First-principles data

the Sn2Nb2O7(0 1 0) surface (space group Cmc21) (atoms: as cut) was studied in HSE06, as a correction to r2SCAN, where its HSE06 ionization potential equals 5.24 eV and its HSE06 electron affinity equals 2.84 eV.
the wurtzite GaN(10-10) surface (space group P63mc) was studied in HSE06, as a correction to r2SCAN+rVV10, where its HSE06 ionization potential equals 6.39 eV and its HSE06 electron affinity equals 3.15 eV. Experiment gives the (10-10) surface of GaN (P63mc) an electron affinity of 4.06 eV ((10-10) face, scanning tunnelling spectroscopy in vacuum). Experiment gives GaN (P63mc) an ionisation energy of 7.5 eV (p-type; sum of electron affinity and band gap).
the SrNdCuS3(1 0 1) surface (space group Pnma) was studied in HSE06, as a correction to r2SCAN+rVV10 (remark: about 1.0 eV less on a face of like energy; 4f levels left out), where its HSE06 ionization potential equals 6.29 eV and its electron affinity χ of the lowest-energy surface calculated with HSE06 equals 4.21 eV.
the Ca2SnO4(1 1 1) surface (space group Pbam) was studied in HSE06, as a correction to r2SCAN+rVV10, where its HSE06 ionization potential equals 6.19 eV and its HSE06 electron affinity equals 1.66 eV.